Calculated properties

compound & symmetry & case & method & calculated bandgap [eV] & observed \\
\hline
Ga3AlN4 & Amm2 & -1% uniaxial strain along [010] & HSE06@PBE & 3.57 & Al0.25Ga0.75N (alloy): optical gap 4.2 eV (film, nanostructure, 10 K, approximate absorption edge, waveguide layer in GaN quantum dot heterostructure, photoluminescence excitation) \\
Ba3GeS4 & Pm-3m & on the lattice of Ba3SnS4 & B3LYP & 2.17 & - \\
SnZrBa2O6 & P4/mmm, no. 123 & +1.5% biaxial strain in the (100) plane & HSE06@PBE & 3.65 & unstrained BaZr0.5Sn0.5O3 (alloy, Pm-3m): band gap 4.2 eV (UV-vis diffuse reflectance at room temperature) \\
δ-MgB2H8 & - & -1% biaxial strain in the (100) plane & DFT (LDA) & 5.22 & - \\
V3MoO8 & C2/m, no. 12 & - & MS2 & 0.00 & - \\
ZrSnO3 & Pm-3m, no. 221 & on the lattice of PbZrO3 & HSE06@PBE & 2.72 & - \\
Sn2SiGeO8 & Immm, no. 71 & - & PBE0@PBE & 3.61 & - \\
HfSiO4 & P-6m2 & - & DFT-PBEsol & 4.89 & HfSiO4 (amorphous): band gap 6.0 eV \\
alpha-KBH4 & F-43m, no. 216 & - & HSE06@PBE & 7.45 & - \\
YSc2Al3N6 & C2/m & -2% biaxial strain in the (001) plane & DFT-PBEsol & 0.78 & - \\
GeS & - & ultrathin sheet, on the lattice of GeSe & DFT-PBE & 1.72 & - \\
In3GaSe3S & - & sheet, +0.75% biaxial strain in its plane & DFT-PBEsol & 1.45 & - \\
Al2BiYO6 & R32, no. 155 & - & DFT-HSE06 & 3.71 & - \\
LiHP2O6 & R32 & - & LAK & 4.05 & - \\
AlScLa2O6 & R-3, no. 148 & -2% biaxial strain in the (0001) plane & DFT-PBE & 4.41 & - \\
Ni2Co3Si10 & C2/m, no. 12 & +2% uniaxial strain along [001] & DFT (LDA) & 0.00 & - \\